[PBE] rhombohedral ordered Ti0.5Zr0.5O2 (No. 166): volume = 10 Å³ per atom
[PBEsol+D3(BJ)] B3 AgBr, +1% equibiaxial strain in (001): volume = 28 Å³ per atom [observed: unstrained AgBr (Fm-3m): volume 24.04 Å³/atom (diffraction)]
[PET-OMAD-S (machine-learned potential)] tetragonal KNbO3 (No. 99): volume = 13 Å³ per atom [observed: volume 12.98 Å³/atom (diffraction)]
[PBEsol] orthorhombic Hf2ZrSiO8 (No. 21): volume = 12 Å³ per atom